{"formula": "magnesium oxide", "measured": "band gap = 8.0 eV (probably optical gap)", "xc": "GW (G0W0 from PBE)", "computed E_gap [eV]": 7.22}
{"formula": "defect chalcopyrite zinc aluminum selenide", "measured": "density = 4.37 g/cm³ (direct experimental density, not x-ray), a = 5.49 Å (experimental value quoted from Landolt-Börnstein)", "xc": "PBEsol", "calculated density [g/cm³]": 4.380, "average distance from each atom to its closest neighbor [Å]": 2.414, "lattice constant a [Å]": 5.519, "c-axis length [Å]": 10.83, "average nearest-neighbor distance around Al (CN = 4) [Å]": 2.407}
{"formula": "L12 AuPd₃", "sg": "Pm-3m, #221", "xc": "PET-OMAD-S (machine-learned potential)", "polycrystalline longitudinal sound velocity [km s⁻¹]": 3.996, "transverse wave speed cT in a polycrystalline solid [km s⁻¹]": 1.680, "Debye temperature from elastic constants [K]": 228.7}
{"formula": "Ti₂HfCN₂", "sg": "I4mm, #107", "xc": "SevenNet-l3i5 (machine-learned potential)", "isotropic shear modulus μ (Hill approximation) [GPa]": 149.1, "Hill-averaged Young's modulus [GPa]": 374.7, "C11 [GPa]": 474.0, "C12 [GPa]": 178.9, "C13 [GPa]": 144.5, "C33 [GPa]": 432.7}